{"compound": "As1 Mn3 Ni1", "space_group": "P4̄m2, No. 115", "method": "HSE06 hybrid DFT", "density of states within about 0.4 eV of the Fermi level [states/eV per atom]": 0.287, "largest spin moment on one atom [μB]": 4.523}
{"compound": "Cd2 Pb1 Se2 Te2 Zn1", "space_group": "Cm, No. 8", "method": "r2SCAN meta-GGA", "mean electronic relative permittivity": 8.188, "long-wavelength refractive index (mean over directions)": 2.861}
{"compound": "ZrRuZn2", "space_group": "P4/mmm", "method": "DFT (PBEsol)", "elastic constant C13 [GPa]": 104.3, "elastic constant C33 [GPa]": 205.8, "elastic constant C44 [GPa]": 68.56, "Drude plasma energy (mean over directions) [eV]": 5.827, "Drude plasma energy (in the basal plane) [eV]": 6.274, "Drude plasma energy (along c) [eV]": 4.809}
{"compound": "Bi1 S2 Ti1", "space_group": "P6̄m2, No. 187", "system": "+3.6% shear strain between [11-20] and [0001]", "method": "r2SCAN meta-GGA", "calculated band gap [eV]": 0.00}
{"compound": "Ga1 Ge1 Na1 O4", "space_group": "I4̄, No. 82", "method": "r2SCAN meta-GGA", "remark": "without LO-TO splitting", "highest zone-center phonon [cm-1]": 847}
{"compound": "Cd3 Hg3 S3 Se2 Te1", "space_group": "Cm, No. 8", "method": "r2SCAN meta-GGA", "formation energy [eV/atom]": -0.47}
{"compound": "Sb2 Sn1 Te4", "space_group": "R3̄m, No. 166", "system": "+2.4% biaxial strain in the (0001) plane", "observed": "unstrained Sb2 Sn1 Te4 (R-3m): highest zone-centre phonon = 160.9 cm⁻¹ (Raman scattering)", "method": "rVV10", "remark": "without LO-TO splitting", "highest zone-center phonon [cm-1]": 145}
{"compound": "N4 Ti1 W3", "space_group": "P6̄m2, No. 187", "method": "HSEsol", "calculated band gap [eV]": 0.00}
{"compound": "Au2 Cd1 Ge1 Te4", "space_group": "I4̄2m, No. 121", "system": "on the lattice of Au2CdSiTe4", "method": "optB88-vdW", "density of states within about 0.2 eV of the Fermi level [states/eV per atom]": 0.126}
{"compound": "CdZnTe2", "space_group": "Pmm2", "system": "+2% biaxial strain in the (001) plane", "method": "mBEEF", "calculated smallest direct gap [eV]": 1.240}
{"compound": "Cl5 I1 In4 Na2", "space_group": "C2/m, No. 12", "method": "r²SCANh", "remark": "doubtful: it includes the strain energy of another functional's geometry", "energy of mixing from NaIn2I3 and NaIn2Cl3 in the Immm structure [meV/atom]": 5.662}
{"compound": "niobium arsenide", "space_group": "I4₁md, No. 109", "observed": "volume = 17.39 Å³/atom (diffraction)", "method": "HISS", "volume [Å³/atom]": 17.1}
{"compound": "Fe1 Rb1 Te2", "space_group": "C2/c, No. 15", "method": "r²SCAN+rVV10", "remark": "doubtful: it includes the strain energy of another functional's geometry", "formation energy [eV/atom]": -0.62}
{"compound": "Al3 B2 P4 Sb1", "space_group": "R3m, No. 160", "system": "on the lattice of Al3B2As4Sb", "method": "r2SCAN meta-GGA", "density of states within about 0.2 eV of the Fermi level [states/eV per atom]": 0.101}
{"compound": "ordered Mo₀.₇₅W₀.₂₅Se₃", "space_group": "P1̄, No. 2", "method": "PET-MAD-S 1.6 (machine-learned potential)", "volume [Å³/atom]": 22.7}
{"compound": "La5 O12 Si2", "space_group": "C2/m, No. 12", "method": "DFT (PBEsol)", "bulk modulus [GPa]": 147}